DFT results

| compound | symmetry | system | theory | remark | result | lab value |
|---|---|---|---|---|---|---|
| MoSb2 | Pnnm | - | PBEsol | - | longest distance from Sb to its first shell of neighbours 3.168 Å | - |
| Au2AgSn | P-6m2 | - | PBE+D3(BJ) | - | density of states within about 0.2 eV of the Fermi level 0.468 states/eV per atom; mean Fermi velocity 7.826 10⁵ m/s | - |
| BaSnTi2O6 | Imm2 | - | PBEsol | - | density 5.836 g/cm³; mean distance to the nearest neighbour 1.988 Å; lattice constant a 5.659 Å; lattice constant b 7.788 Å; lattice constant c 5.782 Å; mean distance from the Sn site to its 12 nearest neighbours 2.839 Å | - |
| La2CuAl | P4/mmm | -1% uniaxial strain along [001] | vdW-DF-cx | - | volume 25 Å³ per atom | - |
| thortveitite-type indium germanate | - | at 7.5 GPa | PBE | - | volume 13 Å³ per atom | In2Ge2O7 (C2/m) at ambient pressure: volume = 12.73 Å³/atom (300 K, diffraction) |
| HfWSi2O8 | C2/m | - | PBE+D3(BJ) | - | computed band gap 0.0 eV | - |
| ReMn2Cu3Al6 | C2/m | +4.5% uniaxial strain along [001] | PBE | - | density of states within about 0.4 eV of the Fermi level 0.455 states/eV per atom; spin polarisation near the Fermi level -14.39 %; largest spin moment on one atom 2.594 μB; energy relative to the unstrained cell 6.493 meV/atom; uniaxial stress, positive in tension 3.433 GPa | - |
| PdFe | Pm-3m | on the lattice of CoFe | SevenNet-l3i5 (machine-learned potential) | - | elastic constant C11 709.3 GPa; elastic constant C12 817.6 GPa; elastic constant C44 228.1 GPa | - |
| Ba3Sc2S6 | I4/mmm | - | PBE | - | bulk modulus 48 GPa | - |
| NdGd3V4O16 | C222 | - | PBE+U | - | energy of formation -3.2 eV per atom | - |
| Pb7Si | P3m1 | - | PET-MAD-S 1.6 (machine-learned potential) | without LO-TO splitting | top optical phonon 265 cm⁻¹ | - |
| HfSn | Pnma | - | PBEsol | - | computed band gap 0.0 eV | - |
| ordered Cd0.25Hg0.75Se | P-43m | - | PBEsol | without LO-TO splitting | top optical phonon 177 cm⁻¹ | - |
| Ta5O12 | C2 | - | PBE | - | energy of formation -2.7 eV per atom | - |
| P3Sb | Pm | - | PBEsol | doubtful | lattice constant a 4.074 Å; β of the conventional cell 98.65 ° | - |
| BiGaSe2Te | - | 2D sheet | PBEsol | - | mean distance to the nearest neighbour 2.697 Å; height between the outermost atoms 6.969 Å; lattice constant a 3.957 Å; lattice constant b 7.039 Å; mean distance from the Ga site to its 6 nearest neighbours 2.794 Å | - |